First-principles data

DFT-PBEsol run on Mg2Cd4Se3Te3 [P3m1], -0.8% uniaxial strain along [11-20] finished: directionally averaged hole effective mass (harmonic mean) = 0.230 m_e, strain energy = 0.275 meV per atom, uniaxial stress (tension positive) = -0.320 GPa
DFT (LDA) run on Al2B2N3P [Pmm2] finished: directionally averaged hole effective mass (harmonic mean) = 0.959 m_e
DFT-r2SCAN run on tungsten trioxide [P2_1/c] finished: directionally averaged hole effective mass (harmonic mean) = 1.830 m_e
DFT-PBE run on CdZnTe2 [P-4m2], -3% biaxial strain in the (001) plane, other dimensions held finished: directionally averaged hole effective mass (harmonic mean) = 0.170 m_e, strain energy = 17.81 meV per atom, mean biaxial stress (tension positive) = -2.938 GPa
DFT (LDA) run on yttrium orthoaluminate [P3m1] finished: directionally averaged hole effective mass (harmonic mean) = 1.318 m_e
DFT-r2SCAN run on yttrium niobate [P2_1] (remark: doubtful) finished: directionally averaged hole effective mass (harmonic mean) = 2.007 m_e
DFT-PBEsol run on Cu2GeO2 [C2/c] (remark: doubtful) finished: directionally averaged hole effective mass (harmonic mean) = 1.324 m_e
r2SCAN+rVV10 run on Bi3SbSeTe5 [Cm] (remark: doubtful: the gap is so narrow that the bands may be inverted) finished: directionally averaged hole effective mass (harmonic mean) = 0.054 m_e
DFT-PBE run on Cd3AlGaSnO8 [Cm], +2% biaxial strain in the (010) plane, other dimensions held (remark: doubtful) finished: directionally averaged hole effective mass (harmonic mean) = 2.678 m_e
DFT-PBE run on Zn2HgS2Se [Cm] finished: directionally averaged hole effective mass (harmonic mean) = 0.199 m_e
DFT-r2SCAN run on Cs2CdHgCl6 [Fm-3m] (remark: doubtful) finished: directionally averaged hole effective mass (harmonic mean) = 0.595 m_e
DFT-PBEsol run on Hf2ZrTiO8 [Cm], at 2 GPa finished: directionally averaged hole effective mass (harmonic mean) = 2.790 m_e
LDA+U run on ZnSnO2 [P4mm] (remark: doubtful) finished: directionally averaged hole effective mass (harmonic mean) = 1.454 m_e
DFT-PBEsol run on InGaAl2Se6 [Pm], +1.5% shear strain between [001] and [010] finished: directionally averaged hole effective mass (harmonic mean) = 0.728 m_e, strain energy = 0.049 meV per atom, shear stress = 0.041 GPa
AM05 run on Sr3ReH7 [P6_3/mmc], -1.5% uniaxial strain along [0001] (remark: doubtful) finished: directionally averaged hole effective mass (harmonic mean) = 2.121 m_e
DFT-PBE run on Ga3AlO6 [R3] finished: directionally averaged hole effective mass (harmonic mean) = 1.543 m_e, isotropic shear modulus μ (Hill approximation) = 97.92 GPa, isotropic Young's modulus in the Voigt–Reuss–Hill (VRH) scheme = 253.7 GPa, C11 = 374.1 GPa, C12 = 159.8 GPa
DFT-PBE run on CdScInO4 [R3m], +3% uniaxial strain along [0001], other dimensions held finished: directionally averaged hole effective mass (harmonic mean) = 2.258 m_e, strain energy = 8.234 meV per atom, uniaxial stress (tension positive) = 6.079 GPa
DFT-PBEsol run on MgCd4ZnS6 [P3m1] finished: directionally averaged hole effective mass (harmonic mean) = 0.438 m_e, isotropic shear modulus μ (Hill approximation) = 18.58 GPa, isotropic Young's modulus in the Voigt–Reuss–Hill (VRH) scheme = 50.72 GPa, C11 = 86.66 GPa, C12 = 51.41 GPa
PW91 run on HfZrSe4 [P-4m2] (remark: doubtful: the gap is so narrow that the bands may be inverted) finished: directionally averaged hole effective mass (harmonic mean) = 0.259 m_e
DFT-PBE run on Y3NbO7 [Cmcm] finished: directionally averaged hole effective mass (harmonic mean) = 2.006 m_e
DFT-PBEsol run on Hf2SnO6 [P-3m1], on the lattice of Hf2TiO6 finished: directionally averaged hole effective mass (harmonic mean) = 0.940 m_e
TASK run on TaVMoO8 [Cm], at 10 GPa finished: directionally averaged hole effective mass (harmonic mean) = 1.966 m_e
DFT-PBEsol run on InGa3O6 [Cm] (remark: doubtful) finished: directionally averaged hole effective mass (harmonic mean) = 0.601 m_e
rSCAN run on α-germanium monosulfide, +3% biaxial strain in the (100) plane (remark: doubtful) finished: directionally averaged hole effective mass (harmonic mean) = 0.529 m_e [expt.: unstrained GeS (orthorhombic layered, Pnma): hole mass 1.59 m_e (along b, 77 K, ARPES)]